GeF3 (Fm-3m)
functional: DFT-r2SCAN
cell volume per atom: 16.3 Å3/atom

trigonal barium silicide, +0.75% (0001) biaxial strain
functional: DFT-PBEsol
ρλ perpendicular to the c-axis: 18.24 10⁻¹⁶ Ω m²
ρλ along the c-axis: 26.01 10⁻¹⁶ Ω m²
strain energy: 1.159 meV/atom
avg. in-plane stress (+ = tension): 0.927 GPa

chalcopyrite AgAlS2 (I-42d), +1.2% biaxial strain in the (110) plane
functional: DFT-r2SCAN
cell volume per atom: 21.4 Å3/atom
experiment: unstrained AgAlS2 (I-42d): volume = 20.80 Å³/atom (diffraction)

Ca2 Rh1 (I4/mmm, No. 139)
functional: DFT-HSE06
remark: doubtful: it includes the strain energy of another functional's geometry
formation energy per atom: -0.36 eV atom⁻¹

MgAl₂Se₄ spinel
functional: r2SCAN0
calculated energy band gap: 3.56 eV

Cs2 I1 K1 O1 (P4/mmm, No. 123)
functional: DFT-PBEsol
remark: doubtful
mh* (harmonic average over directions): 0.836 mₑ

Ag2 C3 Cu1 N3 S2 Se1 (Cm, No. 8)
functional: DFT-PBEsol
bulk elastic modulus: 38 GPa

C3 Nb1 Ta4 W1 (P3m1, No. 156)
functional: N12
remark: doubtful: the k-mesh, or the interpolation on it, may be too coarse
average DOS within approximately ±0.2 eV of the Fermi level: 0.317 states/eV per atom

ordered AgCl₀.₇₅Br₀.₂₅ (I-42m, No. 121)
functional: r2SCAN+D3(BJ)-ATM
average ε∞: 3.678
direction-averaged n(0): 1.918

alpha-PbO2 (Pbcn), +3.6% shear strain between [001] and [100]
functional: GAM
strain energy: 2.874 meV/atom
shear stress: 1.725 GPa

Cs1 Ga1 Se2 (C2/c, No. 15)
functional: DFT-r2SCAN
cell volume per atom: 35.0 Å3/atom

Ba1 Ca2 O1 Sb2 Sr1 (I4mm, No. 107), -3.6% (001) biaxial strain
functional: PBEsol0
cell volume per atom: 27.1 Å3/atom